crystal & symmetry & system & experiment & functional & remark & result \\
\hline
Sr$_{2}$Cu$_{2}$O$_{5}$ & Pna2$_{1}$, orthorhombic & (211) surface plane & - & r²SCAN+U+rVV10 & may be polar & surface energy 1.05 J/m² \\
wurtz-stannite Cu$_{2}$MgSiS$_{4}$ & - & - & density = 3.392 g/cm³ (orthorhombic, from X-ray cell) & DFT-r2SCAN & - & density 3.43 g/cm³; energy above competing phases 2 meV/atom; cohesive energy 4.09 eV/atom \\
CuGaSnS$_{4}$ & I$\bar{4}$, tetragonal & - & - & the RPA on formation and cohesion (on r²SCAN's orbitals) & from white Sn & formation energy by the RPA -0.63 eV per atom \\
Cs2SiP2 & Ibam & (130) surface & - & DFT-r2SCAN & - & surface energy 0.16 J/m² \\
Ti$_{3}$GaO & Cmcm, orthorhombic & - & - & DFT-r2SCAN & - & density 5.67 g/cm³; energy above competing phases -21 meV/atom; cohesive energy 5.39 eV/atom; states at Fermi level 0.65 per eV per atom \\
Mn$_{2}$P$_{4}$O$_{13}$ & P2$_{1}$/c, monoclinic & - & - & r²SCAN+U & - & bulk modulus 52 GPa \\
HfTi$_{2}$Sb & P4$_{2}$/mmc, tetragonal & - & - & DFT-PBEsol & - & density 8.91 g/cm³; energy above competing phases 94 meV/atom; states at Fermi level 1.62 per eV per atom \\
C15 LaRh2 & Fd-3m & - & - & DFT-r2SCAN & - & density 10.23 g/cm³; energy above competing phases -91 meV/atom; cohesive energy 5.66 eV/atom; states at Fermi level 0.41 per eV per atom \\
Rb$_{2}$BaCl$_{6}$ & P$\bar{1}$, triclinic & - & - & diffusion Monte Carlo on cohesion (with LDA's fixed nodes) & - & cohesive energy by diffusion Monte Carlo 3.37 eV per atom \\
Sc$_{3}$Ni$_{8}$Ag & R3m, rhombohedral & - & - & DFT-r2SCAN & - & density 7.49 g/cm³; energy above competing phases -7 meV/atom; cohesive energy 4.74 eV/atom; states at Fermi level 0.72 per eV per atom \\
Sb6O13 & Imm2 & - & - & r²SCAN+rVV10 & - & net magnetic moment 0.00 μB per atom \\
TlSeS & C2, monoclinic & (001) surface plane & - & r²SCAN+rVV10 & - & ionization potential 4.50 eV \\
eta-Mn$_{3}$N$_{2}$ & I4/mmm, tetragonal & (110) surface plane & - & DFT-r2SCAN & - & surface energy 1.01 J/m² \\
Na$_{4}$AgCl$_{5}$ & Immm, orthorhombic & - & - & r²SCAN+rVV10 & - & volume 21.4 Å³ per atom \\
MgAl$_{2}$SnN$_{4}$ & I$\bar{4}$2m, tetragonal & - & - & derived from G0W0@HSE06 & - & widening of HSE06's gap by G0W0 0.76 eV \\
Sr$_{3}$Fe$_{2}$O$_{5}$ & Immm, orthorhombic & - & - & HSE06 fit to orders, Monte Carlo & classical, and 309 K with the quantum factor & Néel temperature by the fit to orders in HSE06 206 K \\
Fe$_{3}$NiP$_{2}$ & P$\bar{6}$2m, hexagonal & double counting: fixed, bands: r2scan, kelvin: 300 & - & r²SCAN+DMFT at 300 K with a fixed double counting, paramagnetic & - & paramagnet's gap by DMFT 0.0 eV; paramagnet's largest lasting local moment along one axis by DMFT 0.78 μB; largest instantaneous local moment along one axis by DMFT 1.93 μB \\
calcite-type InBO$_{3}$ & - & - & - & DFT-r2SCAN & - & formation energy -2.29 eV per atom \\
AgAlSnTe$_{4}$ & I$\bar{4}$, tetragonal & - & - & DFT-PBEsol & - & net magnetic moment 0.00 μB per atom \\
Sc$_{6}$Rh$_{7}$Al$_{16}$ & Fm$\bar{3}$m, cubic & - & - & DFT-r2SCAN & - & net magnetic moment 0.00 μB per atom \\
chalcopyrite CdSnAs$_{2}$ & I$\bar{4}$2d, tetragonal & - & - & the relaxation of a second structure type (r²SCAN+rVV10) & - & calculated change of the functional's gap to the α-NaFeO2-type form 0.00 eV; change of volume to the α-NaFeO2-type form -19.7 % \\
MnFe$_{7}$ & I4/mmm, tetragonal & - & - & DFT-r2SCAN & - & calculated band gap 0.00 eV \\
FeCo$_{4}$Ni$_{7}$ & P$\bar{1}$, triclinic & (1$\bar{2}$1) surface plane & - & DFT-r2SCAN & - & surface energy 2.24 J/m² \\
MnP-type NiSi & Pnma & - & formation enthalpy = -86.3 kJ/mol, or -0.447 eV/atom & DFT-r2SCAN & - & formation energy -0.47 eV per atom \\
ordered Hf$_{0.5}$Zr$_{2.5}$N$_{2}$ & C2/m, monoclinic & - & - & DFT-r2SCAN & - & shear modulus 95 GPa; Young's modulus 246 GPa \\
YMoN3 & R3c & - & - & derived from r²SCAN and from the RPA on formation and cohesion (on r²SCAN's orbitals) & - & excess of the RPA's formation energy over the functional's 0.183 eV per atom \\
Mg2Al2Se4S & P-3m1 & - & - & DFT-r2SCAN & - & calculated band gap 2.04 eV \\
double perovskite Ba$_{2}$LuNbO$_{6}$ & - & - & - & DFT-r2SCAN & - & density 7.19 g/cm³; energy above competing phases -85 meV/atom; cohesive energy 6.60 eV/atom \\
Fe$_{4}$Ni & I4/m, tetragonal & (431) surface plane & - & DFT-r2SCAN & - & work function 4.16 eV \\
CaBeSi2As4 & I-4 & - & - & AFQMC on cohesion (against r²SCAN) & - & correction by AFQMC to the cohesive energy -0.02 eV per atom \\
AgZn2AlTe4 & I-42m & - & - & DFT-r2SCAN & - & density 5.44 g/cm³; energy above competing phases 5 meV/atom; cohesive energy 2.81 eV/atom \\
Fe$_{2}$Pt & I4$_{1}$/amd, tetragonal & (112) surface plane & - & DFT-r2SCAN & - & surface energy 2.13 J/m² \\